Calculated properties

Crystal; Space group; Case; lab value; Functional; Remark; Result
monoclinic BiGaSiO₅; C2/c; no spin; -; r2SCAN meta-GGA; -; enthalpy of formation -2.18 eV atom⁻¹
Co5Ni3; Pm-3m; -; -; r2SCAN meta-GGA; -; magnetization M 1.43 μ_B/atom
MnGe; P6/mmm; -; -; r2SCAN meta-GGA; -; enthalpy of formation -0.10 eV atom⁻¹
cubic Al; Fd-3m; -; Al (Fm-3m): volume = 16.41 Å³/atom (diffraction); r2SCAN meta-GGA; -; mean atomic volume 27.4 Å3/atom
Co2NiSi; I-4m2; -; -; r2SCAN meta-GGA; -; mean atomic volume 10.5 Å3/atom
orthorhombic CrFe₃B₃; Pnma; -; -; r2SCAN meta-GGA; -; computed band gap 0.00 eV
orthorhombic MgBeTe₂; Pna2₁; -; -; r²SCAN+rVV10; -; magnetization M 0.00 μ_B/atom
Ca4ScAsS4; I4/mmm; -; -; HSE06 hybrid DFT; -; computed minimum direct band gap 0.65 eV
orthorhombic Rb₃Cu₂O₅; Cmcm; -; -; r²SCAN+U; -; "mass per unit volume 3.56 g/cm3; formation energy ΔE_cp relative to the most competing phases 152 meV atom⁻¹"
trigonal ScTiVN₃; P3m1; -; -; r2SCAN meta-GGA; -; mean atomic volume 9.9 Å3/atom
rhombohedral BaNi₄O₈; R-3m; -; -; r²SCAN+U; -; "shear elastic modulus 46 GPa; elastic modulus (E) 119 GPa"
orthorhombic Lu₂TiO₅; Pnma; -; -; r²SCAN+U; -; enthalpy of formation -3.74 eV atom⁻¹
cubic Ti₄Cu₈Al₃Sn; Pm-3m; -; -; r2SCAN meta-GGA; -; "mass per unit volume 6.77 g/cm3; formation energy ΔE_cp relative to the most competing phases 28 meV atom⁻¹; E_coh 4.27 eV atom⁻¹; DOS at E_F 0.49 per eV per atom"
triclinic LiNi₃(PO₄)₂; P-1; -; -; r²SCAN+U; -; enthalpy of formation -1.90 eV atom⁻¹
monoclinic Y₂CuHfO₆; P2₁/c; -; -; r2SCAN meta-GGA; -; computed band gap 0.91 eV
monoclinic Ti₂TaO₆ (111); C2/m; -; -; r²SCAN+U; -; γ_surf 1.09 J/m²
monoclinic InTa₃N₆; C2/m; -; -; the learned potential PET-MAD, at its own relaxed structure and not DFT's; -; "MLIP-relaxed volume 13.18 Å3/atom; MLFF-predicted E_form after MLFF relaxation -0.794 eV atom⁻¹; formation energy with respect to competing phases, with relaxations and energies from the same ML interatomic potential 241 meV atom⁻¹"
rhombohedral CoPdCu₃Zn₃; R3m; double counting: fixed, bands: pbesol, kelvin: 600; -; PBEsol+DMFT at 600 K with a fixed double counting, paramagnetic; -; "PM-state E_gap (DMFT) 0.0 eV; effective mass enhancement from dynamical mean-field theory 1.60; γ_DMFT per f.u. 19.0 mJ/(mol K²); max. long-lived local moment m_z (DMFT, PM phase) 0.60 μ_B; largest single-axis instantaneous local moment from dynamical mean-field theory 1.42 μ_B"
orthorhombic SrCdAlF₇; Pbca; -; -; r2SCAN meta-GGA; -; mean atomic volume 12.5 Å3/atom
orthorhombic CoNiIn₃; C222; -; -; DFT-LDA; the magnetic order is undecided; magnetization M 0.15 μ_B/atom
cubic Tl₃CuTeSe; I2₁3; -; -; HSE06+D3; -; "computed minimum direct band gap 0.25 eV; computed SOC-corrected band gap 0.00 eV; mass per unit volume 7.50 g/cm3; formation energy ΔE_cp relative to the most competing phases 194 meV atom⁻¹"
monoclinic Ag₄TeO₅; C2/c; -; -; r2SCAN meta-GGA; -; magnetization M 0.00 μ_B/atom
monoclinic SrW₂O₇; P2₁/c; -; -; r2SCAN meta-GGA; -; magnetization M 0.00 μ_B/atom
orthorhombic AgNbSiS₄; Pnma; -; -; r²SCAN+rVV10; -; magnetization M 0.00 μ_B/atom
beta-Ga2O3; C2/m; no spin; "Ga2O3 (C2/m): cohesive energy = 4.94 eV per atom (heats of formation); Ga2O3 (β, C2/m): density = 5.88 g/cm³ (X-ray density)"; r²SCAN+rVV10; -; "mass per unit volume 5.98 g/cm3; E_coh 5.07 eV atom⁻¹"
trigonal MnRu₂O₆; P-31m; -; -; r²SCAN+U; -; enthalpy of formation -1.42 eV atom⁻¹
monoclinic NiGa; C2/m; -; -; r2SCAN meta-GGA; -; "mass per unit volume 8.08 g/cm3; E_coh 4.11 eV atom⁻¹; DOS at E_F 0.394 per eV per atom"
tetragonal TiNb₂Al; P4₂/mmc; -; -; r2SCAN meta-GGA; -; "mass per unit volume 6.30 g/cm3; formation energy ΔE_cp relative to the most competing phases 51 meV atom⁻¹; E_coh 5.52 eV atom⁻¹; DOS at E_F 1.11 per eV per atom"
monoclinic LiFeP₂O₇; P2₁; -; volume = 11.51 Å³/atom (diffraction); r²SCAN+U; -; mean atomic volume 11.7 Å3/atom
inverse spinel MnFe₂O₄; P4₁22; -; MnFe2O4 (spinel, Fd-3m): formation enthalpy = -292.8 kcal/mol (298 K, galvanic cell EMF); r²SCAN+U; -; enthalpy of formation -1.80 eV atom⁻¹
tetragonal CaMg₃Nb₅; P4/nmm; -; -; r2SCAN meta-GGA; -; "formation energy ΔE_cp relative to the most competing phases 54 meV atom⁻¹; DOS at E_F 1.02 per eV per atom"
triclinic Cr₂RuS₅; P-1; -; -; r²SCAN+rVV10; -; magnetization M 0.00 μ_B/atom